First-principles data

InGa$_2$Se$_4$ (P$\bar{4}$2m), biaxially strained by -1.2% in the (100) plane by r2SCAN => V/N 28 Å³ per atom
B20 chromium monogermanide by HSE06 (remark: doubtful: the cells may be in different spin or electronic states, so their differences needn't come from the stated change) => V/N 16 Å³ per atom
TiZnAl (P6$_3$/mmc), uniaxial strain ε = -1% along [1$\bar{1}$00] by LDA => V/N 15 Å³ per atom
Hf$_2$Ti$_2$Cu$_3$ (P3m1) by PBEsol => V/N 15 Å³ per atom
Y$_3$Co$_7$Ni$_2$ (R$\bar{3}$m) by PBEsol => V/N 14 Å³ per atom
Au$_2$SnSb (P4/mmm) by revTPSS => V/N 23 Å³ per atom
Ag2CuPO4 (P1), -0.8% uniaxial strain along [001] by PBEsol => V/N 12 Å³ per atom
anti-ReO3-type trisodium nitride by TM => V/N 25 Å³ per atom; vs experiment: volume = 26.37 Å³/atom (293 K, diffraction)
Nb$_4$Mo$_3$Ru (Pmmm), biaxially strained by +1% in the (001) plane by PBEsol => V/N 16 Å³ per atom
SbInO3 (Pnma) by PBEsol => V/N 13 Å³ per atom
SrHfSn2O6 (F-43m) by PBEsol => V/N 14 Å³ per atom
AgNCO (Pm) by rev-vdW-DF2 => V/N 14 Å³ per atom
CrRu$_4$ (I4/m) by r2SCAN => V/N 13 Å³ per atom
AlN (aluminium nitride) (F$\bar{4}$3m) by SevenNet-0 (machine-learned potential) => V/N 11 Å³ per atom; vs experiment: AlN (P63mc): volume = 10.43 Å³/atom (diffraction)
CaMgTi$_4$O$_{10}$ (Amm2) by HSE06 => V/N 14 Å³ per atom
MnCu$_3$Fe$_6$Al$_6$ (C2), biaxially strained by +1% in the (010) plane by PET-OMat-S (machine-learned potential) => V/N 12 Å³ per atom
ordered Si$_{0.5}$Sn$_{0.5}$ (P3m1), biaxially strained by -1.5% in the (0001) plane by PBEsol => V/N 26 Å³ per atom
CrBiO$_3$ (Pm$\bar{3}$m) by PBEsol => V/N 11 Å³ per atom; vs experiment: CrBiO3 (C2/c): volume = 11.78 Å³/atom (7 K, diffraction)
Ni3Sb (P63/mmc), at 20 GPa by PET-OMat-S (machine-learned potential) => V/N 12 Å³ per atom; vs experiment: Ni3Sb (Pmmn) at ambient pressure: volume = 13.02 Å³/atom (diffraction)
NiMoH$_6$ (R$\bar{3}$m) by PBEsol => V/N 6 Å³ per atom
CuAgN$_2$C$_2$O$_2$ (P$\bar{1}$) by rev-vdW-DF2 => V/N 15 Å³ per atom
CaZn2O3 (P3m1) by PET-OMat-S (machine-learned potential) => V/N 14 Å³ per atom
Ti$_2$SnSi$_3$C$_6$ (P1) by HSEsol => V/N 12 Å³ per atom
BaPb$_3$ (Pm$\bar{3}$m) by PBEsol => V/N 32 Å³ per atom
Cu$_3$SbS$_4$ (P$\bar{4}$3m), ordered P$\bar{4}$2m structure by SevenNet-l3i5 (machine-learned potential) (remark: doubtful: a label or description may not fit the structure that was computed) => V/N 20 Å³ per atom; vs experiment: Cu3SbS4 (I-42m): volume = 19.55 Å³/atom (diffraction)
Ca2AlGaSn2H2 (P3m1) by PBEsol => V/N 20 Å³ per atom
CoPt5 (C2/m), at 16 GPa by MACE-MPA-0 (machine-learned potential) => V/N 14 Å³ per atom
β-tetrathiafulvalene (C$_6$H$_4$S$_4$), at 3 gigapascals by rVV10 => V/N 12 Å³ per atom; vs experiment: C6H4S4 (P-1) at ambient pressure: volume = 14.46 Å³/atom (100 K, diffraction)
C$_3$H$_8$ClNO$_4$ (P2$_1$/c), at 3 gigapascals by HSE06+D3 => V/N 8 Å³ per atom; vs experiment: C3H8ClNO4 (P21/c) at ambient pressure: volume = 9.71 Å³/atom (293 K, diffraction)
HfBi (P63/mmc) by OFR2 => V/N 25 Å³ per atom
Sb8Se9 (R-3m), +1% biaxial strain in the (0001) plane by rev-vdW-DF2 => V/N 28 Å³ per atom
Li$_2$Sn$_3$GeTe$_6$ (C2/m) by r2SCAN => V/N 28 Å³ per atom